compound & space group & case & measured & functional & remark & result \\
\hline
Nb2Ru3Co3 & P-4m2 & Au substituting for Ru (next to 4 Co, 4 Nb and 4 Ru), 8.33% Au & - & GGA-PBEsol & - & lattice parameter a 3.757 Å; length of lattice vector c 7.395 Å; average bond length at the dopant site (12 nearest neighbors) 2.701 Å; change in average atomic volume 0.649 % \\
monoclinic ordered RuGe₀.₅Si₀.₅ & P2₁, No. 4 & - & - & r²SCAN & - & average volume per atom 14 Å³/atom \\
monoclinic W₃NbS₈ & Cm, No. 8 & - & - & r2SCAN+D3(BJ) & - & mean density of states in a window of roughly ±0.4 eV centred on E_F 0.283 states/eV per atom \\
(101̄0)-oriented wurtzite CdSe surface & - & 15.2 Å film & CdSe (P63mc): ionisation energy 6.65 eV & LDA & - & VBM depth below vacuum 6.0 eV \\
(100)-oriented tetragonal ThOS surface & P4/nmm, No. 129 & 5.9 Å film & - & GGA-PBEsol & - & VBM depth below vacuum 5.4 eV \\
BiSI & Pnma & (010) surface, 8.3 Å film & - & GGA-PBE & - & surface energy γ 0.2 J/m2 \\
(100)-oriented orthorhombic HgMn₂S₃ surface & Imm2, No. 44 & 6.1 Å film & - & revPBE & - & E_vac − E_CBM 4.2 eV \\
(110)-oriented cubic FeNbSb surface & F4̄3m, No. 216 & 10.5 Å film & - & LDA & doubtful: it includes the strain energy of another functional's geometry & surface energy γ 2.4 J/m2 \\
antifluorite Mg2Sn & Fm-3m & (111) surface, 7.8 Å film & - & PBEsol+D3(BJ) & - & E_vac − E_CBM 3.1 eV \\
rhombohedral ordered Ge₀.₂Si₀.₈C & R3m, No. 160 & neutral point defect Si_{C} (site 3 of 5), 40-atom cell & - & PBE0@PBE & - & calculated largest eigenvalue gap in the neighborhood of the Fermi level 1.514 eV; calculated highest occupied to lowest unoccupied eigenvalue gap 1.514 eV \\
cubic K₂SiF₆ & - & neutral point defect Vac_{F}, 36-atom cell & - & r²SCAN & - & cell spin magnetic moment 1 μ_B; maximum site-projected spin moment 0.093 μ_B \\
hexagonal ordered In₀.₅Ga₀.₅Se & P6₃mc, No. 186 & 2D sheet, 2 layers & - & LDA & doubtful & VBM depth below vacuum 6.0 eV \\
tetragonal ScYN₂ & P4/mmm, No. 123 & point defect C_{N} (next to 4 Sc and 2 Y), 1 in 16 & - & MACE-MPA-0 (machine-learned potential) & - & substitution energy 3.2 eV \\
alpha-GeSe & Pnma, No. 62 & - & volume 22.91 Å³/atom (diffraction) & LDA & - & average volume per atom 21 Å³/atom \\
cubic ordered Mg₀.₂₅Zn₀.₇₅Te & P4̄3m, No. 215 & neutral point defect Hᵢ, 32-atom cell & - & HSEsol & - & maximum site-projected spin moment 0.223 μ_B \\
(112̄0)-oriented trigonal CuScS₂ surface & P3m1, No. 156 & 9.4 Å film & - & SevenNet-0+D3(BJ) (machine-learned potential) & - & surface energy γ 1.0 J/m2 \\
(110)-oriented tetragonal Na₄H₃F surface & P4/mmm, No. 123 & 9.5 Å film & - & GGA-PBE & doubtful: it includes the strain energy of another functional's geometry & surface energy γ 0.2 J/m2 \\
orthorhombic Ga₂SrSe₄ & Cccm, No. 66 & neutral point defect Arᵢ, 28-atom cell & - & HSE06@PBE & - & calculated largest eigenvalue gap in the neighborhood of the Fermi level 2.770 eV; calculated highest occupied to lowest unoccupied eigenvalue gap 2.770 eV \\
trigonal ordered W₀.₅Mo₀.₅N & P3m1, No. 156 & point defect Ti_{Mo}, 1 in 9 & - & GGA-PBEsol & - & lattice parameter a 2.932 Å; length of lattice vector c 6.233 Å; average bond length at the dopant site (4 nearest neighbors) 1.994 Å; change in average atomic volume 0.343 % \\
Pt2SSeTe2 & P3m1 & sheet, 1 layer & - & GGA-PBEsol & doubtful & E_vac − E_CBM 4.8 eV \\
tetragonal ordered PbS₀.₄Se₀.₆ & I4/mmm, No. 139 & - & - & GGA-PBEsol & - & lowest optical-branch frequency at the BZ center (negative for an imaginary mode) 13.66 1/cm \\
(101̄0)-oriented hexagonal SnGa surface & P6₃/mmc, No. 194 & 15.3 Å film & - & GGA-PBE & - & surface energy γ 0.4 J/m2 \\
orthorhombic GeSi₄C & Imm2, No. 44 & neutral point defect Si_{Ge}, 30-atom cell & - & GFN1-xTB (tight binding) & - & mean density of states in a window of roughly ±0.4 eV centred on E_F 0.113 states/eV per atom \\
(010)-oriented orthorhombic ScKBr₄ surface & Cmmm, No. 65 & 15.9 Å film & - & GGA-PBEsol & - & E_vac − E_CBM 4.0 eV \\